kesterite Cu2ZnGeS4 in I-4
functional: HSE06
computed E_g: 2.00 eV
experimental value: band gap 2.25 eV (single crystal, spectroscopic ellipsometry at room temperature)

FeF4 in No. 65
functional: PBEsol+DMFT
remark: not the ground state
computed E_g: 1.43 eV

Lu2GeMoO8 in No. 82
functional: HSE06
computed E_g: 4.01 eV

ThCr2Si2-type Co2SrSi2 in No. 139, +1% (001) biaxial strain
functional: HSE12
computed E_g: 0.00 eV

Ru4Mo3Ti in No. 187
functional: HSE06
computed E_g: 0.00 eV

W2S3Te in No. 1
functional: HISS
computed E_g: 1.40 eV

LiCuInAlS4 in I-4
functional: r2SCAN
computed E_g: 1.86 eV

two-layer pseudowollastonite (CaSiO3), -1% (001) biaxial strain
functional: HSE06
computed E_g: 6.49 eV

Ni2Y2GeSi in No. 187
functional: WC
computed E_g: 0.00 eV

Zr4AgZn3 in P4/mmm
functional: BLYP
computed E_g: 0.00 eV

PbRhTiLi in No. 216, uniaxial strain ε = -0.5% along [001]
functional: DD-RSH-CAM
computed E_g: 1.23 eV

α-RbN3 in No. 140
functional: r2SCAN
computed E_g: 4.70 eV

NbZr in No. 227
functional: HSE06
computed E_g: 0.00 eV

GaInCu2 in No. 123, with the lattice vectors of Ir2InGa
functional: HSE12s
computed E_g: 0.00 eV

SnMgO3 in No. 11, with the lattice vectors of MgGeO3
functional: GW (G0W0@r2SCAN)
computed E_g: 3.85 eV
experimental value: SnMgO3 (phase not stated): optical gap 3.38 eV (film, direct allowed, spray-deposited from 1:1 Mg:Sn solution, annealed at 500 C, Tauc plot)

zinc-blende CdS, +3% equibiaxial strain in (111), other strain components zero
functional: HSE06
computed E_g: 1.83 eV
experimental value: unstrained CdS (sphalerite, F-43m): band gap 2.42 eV (298 K)

ZrNa2As2 in No. 164
functional: M06-SX
computed E_g: 0.54 eV

Zn4Cd4S7Se in No. 156, with the lattice vectors of Mg4Zn4S7Se
functional: HSE06
computed E_g: 1.96 eV

Mn3FeCo2Ni2 in C222
functional: TASK
computed E_g: 0.00 eV

Hg4MgSe2Te3 in No. 160
functional: HSE06
computed E_g: 0.00 eV

RbBa2O6At in R-3
functional: PBEsol
computed E_g: 1.33 eV

ZrHfGeN in No. 187
functional: r2SCAN
computed E_g: 0.00 eV

Al3Co in No. 63
functional: HSE06
computed E_g: 0.00 eV

chalcopyrite BeSiN2 in I-42d, at 10 GPa
functional: optB86b-vdW
computed E_g: 3.64 eV